First-principles data

cubic Nb3Sb (Pm-3n, cubic), uniaxial strain ∥ [001]: -2% / DFT-PBEsol / cell volume per atom: 17.7 Å3/atom [expt.: unstrained Nb3Sb (Pm-3n): volume 18.24 Å³/atom (diffraction)]